Calculated properties

PBEsol run on chalcopyrite silver gallium selenide, Sb substituting for Se (Sb_{Se}), doped with 25% antimony (remark: doubtful: the moment doesn't fit the electron count, so bands are partly filled on this k-mesh) finished: net spin moment of the cell = 0.508 μB, largest spin moment on one atom = 0.095 μB
LDA run on chalcopyrite zinc germanium phosphide, neutral Zn on the Ge site (Zn_{Ge}), 32-atom supercell, referenced to the pure elements (remark: doubtful: it includes the strain energy of another functional's geometry) finished: defect formation energy = 1.02 eV
r²SCAN+D4 run on rutile zinc fluoride (P42/mnm) finished: volume = 11.5 Å³ per atom [experiment: volume 11.56 Å³/atom (diffraction)]
PBEsol run on silica(100) surface (Pna21), 10.3 Å thick finished: electron affinity = 4.74 eV [experiment: SiO2 (amorphous): electron affinity 0.9 eV (298 K)]